DFT results

Compound & Space group & Case & Functional & Remark & Result & experiment \\
\hline
RhCu$_2$SiS$_4$(101) & I$\bar{4}$2m & - & r²SCAN & perhaps lowered by a distortion & surface energy 0.51 J/m2 & - \\
CuTaO3 & R-3c & - & r²SCAN & - & D$_{calc}$ 8.83 g/cm3; formation energy ΔE$_{cp}$ relative to the most competing phases 84 meV atom⁻¹; cohesive energy 6.31 eV atom⁻¹ & - \\
ZnTe & F-43m & - & r²SCAN & - & atomic volume 28.6 Å3/atom & volume 28.08 Å³/atom (diffraction) \\
Sc$_8$BaAs$_4$Se$_6$ & P2/m & - & GGA-PBEsol & - & bulk modulus B$_0$ 66 GPa & - \\
AuPt$_7$Mg$_2$ & P4/mmm & - & r²SCAN & - & atomic volume 15.4 Å3/atom & - \\
Cr$_2$PdO$_6$(20$\bar{1}$) & P2/m & - & r²SCAN & - & surface energy 1.07 J/m2 & - \\
InMg$_2$BiO$_6$ & R3 & - & HSE & - & E$_{form}$ -1.78 eV atom⁻¹ & - \\
Ta$_2$LiN$_3$ & P3$_1$12 & - & GGA-PBEsol & - & shear modulus 184 GPa; modulus of elasticity 452 GPa & - \\
Mn$_6$CsGe$_2$ & P4/mmm & - & r²SCAN & - & D$_{calc}$ 5.05 g/cm3; formation energy ΔE$_{cp}$ relative to the most competing phases 81 meV atom⁻¹; cohesive energy 3.15 eV atom⁻¹; Fermi-level density of states 0.45 per eV per atom & - \\
Sn$_2$O$_3$ & R$\bar{3}$ & - & HSE & - & calculated minimum direct band gap 3.50 eV & - \\
Mo$_2$HgSe$_4$ & P$\bar{3}$m1 & - & HSE & - & calculated minimum direct band gap 0.81 eV; calculated band-gap energy (incl. SOC) 0.79 eV & - \\
Hf$_2$Rb$_3$I$_7$ & C2/c & - & HSE & - & calculated minimum direct band gap 1.27 eV & - \\
Na$_3$HI$_2$ & Pnma & - & r2SCAN+rVV10 & - & D$_{calc}$ 3.35 g/cm3; formation energy ΔE$_{cp}$ relative to the most competing phases 40 meV atom⁻¹; cohesive energy 2.48 eV atom⁻¹ & - \\
Rh$_2$Lu$_2$CaGeSi$_2$(041) & Cmc2$_1$ & - & r²SCAN & - & surface energy 1.25 J/m2 & - \\
AlRe$_4$Ta$_3$(100) & I4/mmm & - & r²SCAN & - & surface energy 3.09 J/m2 & - \\
BaCsSiTe$_3$ & C2/m & - & r²SCAN & - & atomic volume 46.1 Å3/atom & - \\
Ti13Nb2Al3Sb9 & P63/mcm & - & r²SCAN & - & atomic volume 18.0 Å3/atom & - \\
Ni9CdInSnN3 & P3m1 & (0001) surface, slab: large & r²SCAN & - & E$_{ad}$ of H using r²SCAN -1.27 eV & - \\
SnTi$_2$O$_6$ & P4$_2$/mnm & - & DD-r2SCANH with spin-orbit coupling & - & bandgap difference (lowest direct − fundamental, DD-r2SCANH) 0.00 eV & - \\
Sr2MgRuSi2 & P4/nmm & - & r²SCAN & - & D$_{calc}$ 4.14 g/cm3; formation energy ΔE$_{cp}$ relative to the most competing phases 22 meV atom⁻¹; cohesive energy 4.03 eV atom⁻¹; Fermi-level density of states 0.21 per eV per atom & - \\
Al$_4$MgSiAs$_6$ & I$\bar{4}$2d & - & HSE & - & calculated minimum direct band gap 2.01 eV; calculated band-gap energy (incl. SOC) 1.93 eV & - \\
Na2SeO4 & Fddd & - & r2SCAN+rVV10 & - & E$_{form}$ -1.53 eV atom⁻¹ & Na2SeO4 (orthorhombic, Fddd): formation enthalpy -1080 kJ/mol, or -1.599 eV/atom (298 K) \\
Hf$_5$O$_2$N$_5$ & C2/m & - & r²SCAN & - & atomic volume 11.6 Å3/atom & - \\
ZrWGe4 & P6422 & slab: large & RPBE & −0.64 eV on another face & H adsorption energy (RPBE) -0.28 eV & - \\
Fe$_2$NiAsTe$_2$ & P6$_3$/mmc & - & r²SCAN & the magnetic order is undecided & max. atomic moment 2.84 μ_B; μ$_{0M}$ 0.07 T; spin polarization ratio at the Fermi energy (absolute value) 7 %; lowest energy among non-FM spin configurations, referenced to FM -25 meV per magnetic atom & - \\
OsVB$_4$ & Pmma & - & r²SCAN & - & atomic volume 8.7 Å3/atom & - \\
GdCuMg14Se16 & Fmm2 & - & r²SCAN & - & D$_{calc}$ 4.53 g/cm3 & - \\
Mg$_8$EuSr$_7$O$_{16}$ & Pm & - & r2SCAN0 & the magnetic order is undecided & net magnetization 0.22 μB/atom & - \\
KBa2O(AsO4) & I4/mcm & - & HSE & - & atomic volume 17.7 Å3/atom & - \\
La$_2$C$_3$N$_6$ & C2/m & - & r²SCAN & - & E$_{form}$ -0.92 eV atom⁻¹ & La2C3N6 (phase not stated): formation enthalpy -229 kcal/mol, or -0.903 eV/atom (298 K) \\
Sn$_2$Zn$_2$SbP$_3$ & C2 & - & r2SCAN+rVV10 & - & shear modulus 38 GPa; modulus of elasticity 97 GPa & - \\
LaI$_2$ & P$\bar{3}$m1 & - & r2SCAN+D4 & the magnetic order is undecided & net magnetization 0.04 μB/atom & - \\